Calculated properties

Crystal & Space group & System & Method & Volume [Å³/atom] & lab value \\
\hline
Ga2SbAs3 & Imm2 & - & PBE & 26.0 & - \\
B2 CuZr & - & - & PBEsol & 16.8 & - \\
rock-salt YbSe & Fm-3m & - & PET-OMat-S (machine-learned potential) & 22.6 & volume = 22.67 Å³/atom (diffraction) \\
LiF₂H & R3̄m, No. 166 & under biaxial strain of -1% in the (0001) plane & revPBE+D3(BJ) & 8.7 & - \\